Simulation summary

CoB [Cmcm], under uniaxial strain of +2.4% in the [100] direction, other dimensions fixed; DFT (PBE); DOS(EF) 0.370 states/eV per atom; average Fermi velocity 3.034 10⁵ m/s; E_strain 5.482 meV per atom; uniaxial normal stress (compression negative) 9.161 GPa
AlBP2 [P-4m2]; PBEsol+D3(BJ); formation enthalpy -0.22 eV per atom
Re4SeTe7 [P3m1]; r2SCAN meta-GGA; net magnetic moment μ 0.28 Bohr magnetons per atom
BaLaGaO4 [I4mm], -1.5% axial strain in the [001] direction; MACE-MPA-0+D3(BJ) (machine-learned potential); atomic volume 14.2 Å³/atom [lab value: unstrained BaLaGaO4 (P212121): volume 15.42 Å³/atom (diffraction)]
HfSnTe3S [Pm], sheared by +1.5% between the [010] and [100] axes; optB86b-vdW (remark: doubtful); mean density of states in a window of roughly ±0.2 eV centred on EF 0.224 states/eV per atom
SiO2 [I41/amd]; rSCAN (remark: doubtful: it includes the strain energy of another functional's geometry); formation enthalpy -2.75 eV per atom [lab value: SiO2 (chalcedony, P3121): formation enthalpy -909.11 kJ/mol (298.15 K)]
cubic K2SiF6 [Fm-3m], +3% biaxial strain in the (001) plane, other dimensions held; r2SCAN meta-GGA (remark: without LO-TO splitting); highest-frequency Γ mode without LO–TO splitting 737 cm^-1 [lab value: unstrained K2SiF6 (cubic, Fm-3m): highest zone-centre phonon 722 cm⁻¹ (powder, infrared and INS)]
TeSnO4 [Cmmm]; DFT (PBEsol); electron effective mass m* 0.44 mₑ
B2 NiMn [Pm-3m]; DFT-LDA; formation enthalpy 0.17 eV per atom
GaS [P-6m2]; PBE0; calculated band gap 2.95 eV [lab value: GaS (P63/mmc): band gap 2.4 eV (approximate)]
Fe2OF3 [Cmcm]; LDA+U (remark: not the ground state); net magnetic moment μ 1.50 Bohr magnetons per atom
Pt8Ge3Si5 [Pm], +1.5% shear strain between [010] and [100]; DFT-LDA; calculated band gap 0.00 eV